Calculated properties

formula; symmetry; system; experimental value; method; remark; result
(101) Ge2 Hf2 Ta1 surface; P4/mbm; thickness t = 9.8 Å; -; DFT (PBEsol); -; surface energy 2.43 J/m²
ordered Sr0.5Ca0.5Mg3; P4/mmm; -; -; r2SCAN meta-GGA; -; volume 27.1 Å³ per atom
Bi1 Cd1 Cl6 K1; P312; -; -; DFT (PBEsol); -; bulk modulus 14 GPa
V3MoN4; P-6m2; -; -; DFT (PBEsol); -; "density of states within about 0.4 eV of the Fermi level 0.338 states/eV per atom; energy of mixing from MoN and VN in the P-6m2 structure -27.85 meV/atom"
La3 N1 O1 S2; C2/m; -; -; HSE06 hybrid DFT; -; "calculated widest gap near the Fermi level 2.922 eV; calculated gap between filled and empty levels 2.922 eV"
tetragonal spinel ZnV2O4; -; -; ordered moment = 0.65 μB (for V, 1.8 K, neutron powder diffraction); vdW-DF2; not the ground state; "density of states within about 0.4 eV of the Fermi level 0.629 states/eV per atom; spin polarisation near the Fermi level 69.29 %; largest spin moment on one atom 1.705 μB"
Ag2RhCl6; R-3; sheet, 2 layers; -; BEEF-vdW; -; density of states within about 0.2 eV of the Fermi level 1.254 states/eV per atom
VRu2Zn; Fm-3m; (110) surface, 4.2 Å film; -; r2SCAN+SOC; -; density of states within about 0.2 eV of the Fermi level 1.078 states/eV per atom
(001) Cu1 Pt2 surface; Cmcm; thickness t = 7.7 Å; -; rMS-RPBEl; -; density of states within about 0.2 eV of the Fermi level 1.023 states/eV per atom
ordered W0.5Mo0.5S1.5Se0.5; Pmn2_1; two-dimensional (2D) nanosheet, 2-layer stack; -; rVV10; doubtful; mean electron mass 0.45 electron masses
Ga3 N2 P1; R3; O_i^0, cell size N_atoms = 24; -; HSE06 hybrid DFT; -; "calculated widest gap near the Fermi level 1.458 eV; calculated gap between filled and empty levels 1.458 eV"
γ-H4NBr; P4/nmm; -; -; HSE06+D3; -; calculated smallest direct gap 5.666 eV
tantalum phosphide; I4_1md; Cl_P, 1 of 18 replaced; -; r2SCAN meta-GGA; doubtful; substitution energy 2.19 eV
Ca3PBr3; Pm-3m; -; -; DFT-LDA; -; energy of formation -2.03 eV per atom
Ce1 Ni9 Si2; I4_1/amd; Co_Ni (12-fold site), 1 of 18 replaced; -; r2SCAN+rVV10; doubtful: it includes the strain energy of another functional's geometry; substitution energy 0.47 eV
(10-10) Cr1 Mo2 N4 Ru1 surface; P-3m1; thickness t = 9.7 Å; -; DFT (PBEsol); doubtful; net moment 0.03 μB per atom
PtNiO2; R-3m; (11-20) surface, 4.3 Å film; -; r2SCAN meta-GGA; "not the ground state; doubtful: the cell isn't fully relaxed"; surface energy 1.48 J/m²
Cd2 Cu1 Mg1 O4; Cmmm; -; -; HSE06 hybrid DFT; -; mean electron mass 0.26 electron masses
ordered Mg0.4Cd0.1Hg0.5Te; C2; -; -; r2SCAN meta-GGA; -; mean electron mass 0.09 electron masses
Sc3RuRh2Ga3; P-62m; neutral Ga vacancy, 27-atom cell; -; HSE06 hybrid DFT; -; density of states within about 0.4 eV of the Fermi level 0.547 states/eV per atom
γ-indium monoselenide; -; Sr_In (site 1 of 2), 1 of 14 replaced; -; MACE-MPA-0+D3(BJ) (machine-learned potential); -; substitution energy -1.69 eV
Cu1 O6 Sr1 Te1; P312; Te_i^0, cell size N_atoms = 27; -; HSE06 hybrid DFT; -; "net spin moment of the cell 3 μB; largest spin moment on one atom 0.772 μB"
In3GaSe4; P-6m2; S substituting for Se (site 1 of 4), 1 in 24; -; GW (G0W0 from r2SCAN); -; "calculated widest gap near the Fermi level 1.446 eV; calculated gap between filled and empty levels 1.446 eV"
Na1 Rb1 S2 Zn1; C2/c; -; -; HSE06 hybrid DFT; -; "calculated widest gap near the Fermi level 3.409 eV; calculated gap between filled and empty levels 3.409 eV"